First-principles data

PBEsol gives GaPO4 (C2221) (-1.6% uniaxial strain along [010]) a cell volume per atom of 14.1 Å3/atom. In experiments on unstrained GaPO4 (C2221), the volume is 13.89 Å³/atom (diffraction).
PBE predicts that MgCu2VO4 (No. 187) (-1.5% biaxial strain in the (0001) plane) has an elastic strain energy of 4.644 meV per atom.
PET-OMAD-S (machine-learned potential) predicts that InAl2Sb3 (P3m1) has a GH of 25.08 GPa, a modulus of elasticity (Hill average) of 63.74 GPa, an elastic constant C11 of 84.27 GPa, an elastic constant C12 of 28.53 GPa, an elastic constant C13 of 24.89 GPa and an elastic constant C33 of 92.23 GPa.
r²SCAN predicts that Co3Fe (Pm-3m) has an electronic DOS in a window of about ±0.2 eV centered on the Fermi energy of 0.586 states/eV per atom, an avg. Fermi velocity vF of 4.740 10⁵ m/s, a spin polarization near the Fermi level of -57.84 % and a largest local magnetic moment (spin contribution) of 2.873 μB.
PET-MAD-S 1.6 (machine-learned potential) gives CuTlSSe (Pmm2) a cell volume per atom of 23.9 Å3/atom.
TASK gives ZnCr2O4 (I41/amd) a largest local magnetic moment (spin contribution) of 2.841 μB.
r²SCAN predicts that HfSn3O8 (No. 65) has a cell volume per atom of 10.9 Å3/atom.
r²SCAN gives NiRu (No. 25) (on the lattice of NiFe) an electronic DOS in a window of about ±0.2 eV centered on the Fermi energy of 1.077 states/eV per atom.
rSCAN gives AlScO3 (No. 156) a CBM effective mass of 0.47 m₀.
PBE+D3(BJ) gives cubic CsPbF3 (+1% uniaxial strain along [111]) an elastic strain energy of 0.221 meV per atom and a uniaxial stress (tension positive) of 0.298 GPa.
LDA gives MoHfS4 (No. 187) (remark: doubtful: it includes the strain energy of another functional's geometry) a ΔHf of -1.21 eV per atom.
rev-vdW-DF2 gives a 2D form of Nb2Se3Te (remark: doubtful) a workfunction of 5.61 eV.